Calculations on barium vanadium sulfide (P6_3/mmc) (cell parameters taken from BaZrS3) with DFT (PBE) yield a density of states within about 0.2 eV of the Fermi level of 0.458 states/eV per atom, a spin polarisation near the Fermi level of 89.31 % and a largest spin moment on one atom of 1.071 μB.

Calculations on AgCu2Sn (F-43m) (pressure: 8 GPa) with DFT (PBE) yield a density of states within about 0.2 eV of the Fermi level of 0.205 states/eV per atom and a mean Fermi velocity of 12.88 10⁵ m/s.

Calculations on 3R-calcium disilicide (R-3m) (starting from R-3m structure 1) with r2SCAN meta-GGA yield a density of states within about 0.2 eV of the Fermi level of 0.186 states/eV per atom and a mean Fermi velocity of 4.034 10⁵ m/s.

With r2SCAN+rVV10, we obtain for VPtSe2Te2 (P2/m) a density of states within about 0.2 eV of the Fermi level of 0.487 states/eV per atom, a spin polarisation near the Fermi level of 29.97 % and a largest spin moment on one atom of 1.763 μB.

Calculations on TiTaCSi (R3m) (at 6 GPa) with DFT-LDA yield a density of states within about 0.2 eV of the Fermi level of 0.570 states/eV per atom and a mean Fermi velocity of 4.459 10⁵ m/s.

With r2SCAN meta-GGA, we obtain for HfN4Nb2Zr (Pmm2) (+2% isotropic strain within the (001) plane) a density of states within about 0.2 eV of the Fermi level of 0.421 states/eV per atom, an energy relative to the unstrained cell of 16.61 meV/atom and a mean in-plane stress, positive in tension of 11.70 GPa.

With DFT (PBEsol), we obtain for Pt6SiSn (P4/mmm) (pressure: 1.5 GPa) a density of states within about 0.2 eV of the Fermi level of 0.334 states/eV per atom.

Calculations on 1T-platinum diselenide (P-3m1) with r2SCAN+rVV10 (remark: doubtful: it relaxed to a cell whose proportions differ from the given one's by over 8%) yield a density of states within about 0.2 eV of the Fermi level of 0.108 states/eV per atom.

Calculations on CNNi8 (P4/mmm) (NM calculation) with DFT (PBEsol) yield a density of states within about 0.2 eV of the Fermi level of 1.700 states/eV per atom.

With rev-vdW-DF2, we obtain for Ga2SeTe2 (R-3m) (cell parameters taken from Sb2SeTe2) a density of states within about 0.2 eV of the Fermi level of 0.535 states/eV per atom.

Calculations on Hf3N5Zr2 (Immm) (-1% isotropic strain within the (100) plane) with r2SCAN meta-GGA yield a density of states within about 0.2 eV of the Fermi level of 0.282 states/eV per atom, an energy relative to the unstrained cell of 4.134 meV/atom and a mean in-plane stress, positive in tension of -5.580 GPa.

Calculations on InLiO (P4/mmm) with DFT (PBE) yield a density of states within about 0.2 eV of the Fermi level of 0.147 states/eV per atom.

With SCAN, we obtain for L12 Fe3Ge a density of states within about 0.2 eV of the Fermi level of 0.428 states/eV per atom, a spin polarisation near the Fermi level of 10.73 % and a largest spin moment on one atom of 2.631 μB. As measured, Fe3Ge (Pm-3m) has an ordered moment of 2.2 μB (for Fe, by magnetisation measurements).

Calculations on BaNbO6PbZr (P4mm) (pressure: 5 GPa) with r2SCAN meta-GGA yield a density of states within about 0.2 eV of the Fermi level of 0.256 states/eV per atom.

With r2SCAN meta-GGA, we obtain for Pt3Pd3GeSi2 (P-62m) (+3.6% biaxial strain in the (0001) plane) a density of states within about 0.2 eV of the Fermi level of 0.176 states/eV per atom, an energy relative to the unstrained cell of 19.36 meV/atom and a mean in-plane stress, positive in tension of 4.879 GPa.

With DFT (PBE), we obtain for CsAgF3 perovskite (I4/mcm) (+3% biaxial strain in the (001) plane) a density of states within about 0.2 eV of the Fermi level of 0.203 states/eV per atom, an energy relative to the unstrained cell of 1.728 meV/atom and a mean in-plane stress, positive in tension of 0.754 GPa.

With DFT (PBEsol), we obtain for cesium cobalt trichloride (P6_3/mmc) a density of states within about 0.2 eV of the Fermi level of 0.876 states/eV per atom, a spin polarisation near the Fermi level of -100 % and a largest spin moment on one atom of 2.479 μB. As measured, CsCoCl3 (P63/mmc) has an ordered moment of 3.11 μB (for Co, extrapolated to 0 K, by neutron diffraction, on a single crystal).

Calculations on diindium tritelluride (R-3m) with PBE+D3(BJ) yield a density of states within about 0.2 eV of the Fermi level of 0.286 states/eV per atom.

With DFT-LDA, we obtain for MoReTe4 (P-6m2) a density of states within about 0.2 eV of the Fermi level of 0.609 states/eV per atom and a largest spin moment on one atom of 0.000 μB.

With DFT (PBEsol), we obtain for Fe3AlH (Pm-3m) (-1.6% uniaxial strain along [110]) a density of states within about 0.2 eV of the Fermi level of 0.715 states/eV per atom, a spin polarisation near the Fermi level of -83.02 %, a largest spin moment on one atom of 1.870 μB, an energy relative to the unstrained cell of 1.615 meV/atom and a uniaxial stress, positive in tension of -3.525 GPa.

With DFT-LDA, we obtain for Fe2NiPdPt2 (Cm) a density of states within about 0.2 eV of the Fermi level of 0.983 states/eV per atom, a spin polarisation near the Fermi level of -40.70 % and a largest spin moment on one atom of 2.782 μB.

Calculations on Be2GeLiSn (P4/nmm) (cell parameters taken from LiBe2PbGe) with DFT (PBE) (remark: doubtful) yield a density of states within about 0.2 eV of the Fermi level of 0.173 states/eV per atom.

With DFT (PBEsol), we obtain for IrPtGeSi (P21/m) a density of states within about 0.2 eV of the Fermi level of 0.153 states/eV per atom.

With DFT-LDA, we obtain for B2 YZn a density of states within about 0.2 eV of the Fermi level of 1.177 states/eV per atom and a mean Fermi velocity of 2.903 10⁵ m/s.

With DFT (PBE), we obtain for Al2CNZr4 (P-3m1) a density of states within about 0.2 eV of the Fermi level of 0.365 states/eV per atom.

With DFT (PBE), we obtain for CCa2Sb2Y2 (P-6m2) (remark: doubtful) a density of states within about 0.2 eV of the Fermi level of 0.090 states/eV per atom.

Calculations on CuAl2-type NiZr2 (-4.5% uniaxial strain parallel to [100]) with DFT-LDA yield a density of states within about 0.2 eV of the Fermi level of 1.074 states/eV per atom.

With r2SCAN+rVV10, we obtain for AlAs2B3N2 (Pmm2) a density of states within about 0.2 eV of the Fermi level of 0.205 states/eV per atom.

Calculations on HfN4Zr3 (Cmmm) (+1.6% biaxial strain parallel to (010), zero out-of-plane strain) with DFT (PBEsol) yield a density of states within about 0.2 eV of the Fermi level of 0.331 states/eV per atom, an energy relative to the unstrained cell of 12.65 meV/atom and a mean in-plane stress, positive in tension of 10.27 GPa.

With DFT (PBEsol), we obtain for half-Heusler IrMnSb (F-43m) (+2.4% uniaxial strain along [001]) a density of states within about 0.2 eV of the Fermi level of 0.445 states/eV per atom, a mean Fermi velocity of 4.189 10⁵ m/s, a spin polarisation near the Fermi level of 61.94 %, a largest spin moment on one atom of 3.216 μB, an energy relative to the unstrained cell of 3.513 meV/atom and a uniaxial stress, positive in tension of 2.507 GPa.

Calculations on titanium(IV) sulfide (P6_3mc) with PBE+D3(BJ) yield a density of states within about 0.2 eV of the Fermi level of 0.180 states/eV per atom, a shear modulus (Hill average) of 25.45 GPa, a Young's modulus (Hill average) of 63.77 GPa, an elastic constant C11 of 141.2 GPa, an elastic constant C12 of 28.80 GPa and an elastic constant C13 of 12.74 GPa.

Calculations on In5Zn (R32) (+0.5% isotropic strain within the (0001) plane) with DFT (PBEsol) yield a density of states within about 0.2 eV of the Fermi level of 0.453 states/eV per atom and a mean in-plane stress, positive in tension of 0.377 GPa.